DFT results

tetragonal CsRbIrCl4Br2 (I-4m2, tetragonal), under biaxial strain of +1.2% in the (001) plane
functional: r2SCAN meta-GGA
lattice parameter a: 7.533 Å
c-axis lattice parameter: 9.668 Å
density ρ: 4.311 g/cm3
mean NN distance: 2.654 Å
shortest Br nearest-neighbour distance: 2.466 Å
maximum first-shell bond length around bromine: 2.466 Å

orthorhombic Hf2TiVO8 (Pmm2, orthorhombic), uniaxial [010] strain of +0.8%
functional: r2SCAN meta-GGA
lattice parameter a: 3.828 Å
b: 3.936 Å
c-axis lattice parameter: 9.983 Å
density ρ: 6.445 g/cm3
mean NN distance: 1.962 Å
shortest V nearest-neighbour distance: 1.876 Å

orthorhombic Fe2Co3PdNi2 (Cmmm, orthorhombic)
functional: DFT (PBEsol)
lattice parameter a: 7.133 Å
b: 7.166 Å
c-axis lattice parameter: 3.499 Å
density ρ: 9.512 g/cm3
mean NN distance: 2.473 Å

tetragonal NpCu4Al8 (I4/mmm, tetragonal)
functional: DFT (PBEsol)
lattice parameter a: 8.739 Å
c-axis lattice parameter: 5.054 Å
density ρ: 6.085 g/cm3
mean NN distance: 2.609 Å
shortest Np nearest-neighbour distance: 3.019 Å
maximum first-shell bond length around neptunium: 3.338 Å

Al3AuO6 (P-1), at 2 GPa
functional: r2SCAN meta-GGA
lattice parameter a: 2.953 Å
b: 5.028 Å
c-axis lattice parameter: 6.910 Å
density ρ: 6.241 g/cm3
mean NN distance: 1.825 Å

La4Ga3Sn (Pmm2)
functional: r2SCAN meta-GGA
lattice parameter a: 4.301 Å
b: 4.673 Å
c-axis lattice parameter: 11.64 Å
density ρ: 6.271 g/cm3
mean NN distance: 2.999 Å

quaternary Heusler CrFeCoGe (F-43m)
functional: r2SCAN meta-GGA
lattice parameter a: 5.674 Å
density ρ: 8.706 g/cm3
mean NN distance: 2.457 Å
observed: a = 5.771 Å (polycrystal, XRD)

monoclinic HfZrTi2Si8 (Pm, monoclinic), under biaxial strain of +0.8% in the (100) plane
functional: r2SCAN meta-GGA
lattice parameter a: 7.182 Å
b: 3.637 Å
c-axis lattice parameter: 7.382 Å
density ρ: 5.242 g/cm3
mean NN distance: 2.530 Å
shortest Zr nearest-neighbour distance: 2.698 Å

CoPtIr2Ge2Si6 (Pm), -3% biaxial strain in the (001) plane
functional: r2SCAN meta-GGA
lattice parameter a: 6.814 Å
b: 3.824 Å
c-axis lattice parameter: 7.338 Å
density ρ: 8.773 g/cm3
mean NN distance: 2.370 Å
shortest Ge nearest-neighbour distance: 2.400 Å

laitakarite (Bi4Se3), uniaxial [0001] strain of -2.4%
functional: r2SCAN+D3(BJ)
lattice parameter a: 4.294 Å
c-axis lattice parameter: 39.81 Å
density ρ: 8.406 g/cm3
mean NN distance: 2.947 Å
shortest Bi nearest-neighbour distance: 2.886 Å
maximum first-shell bond length around bismuth: 3.079 Å
observed: unstrained Bi4Se3 (R-3m): a = 4.27, c = 39.9 Å (single crystal)

triclinic C8H6N2O2Te4 (P-1, triclinic)
functional: r2SCAN+D3(BJ)
lattice parameter a: 4.188 Å
b: 6.831 Å
c-axis lattice parameter: 11.71 Å
density ρ: 3.475 g/cm3
mean NN distance: 1.364 Å
shortest H nearest-neighbour distance: 1.086 Å

trigonal Pb5ZnSe3Te3 (P3m1, trigonal)
functional: HSE06 hybrid DFT
lattice parameter a: 4.384 Å
c-axis lattice parameter: 22.11 Å
density ρ: 7.766 g/cm3
mean NN distance: 2.971 Å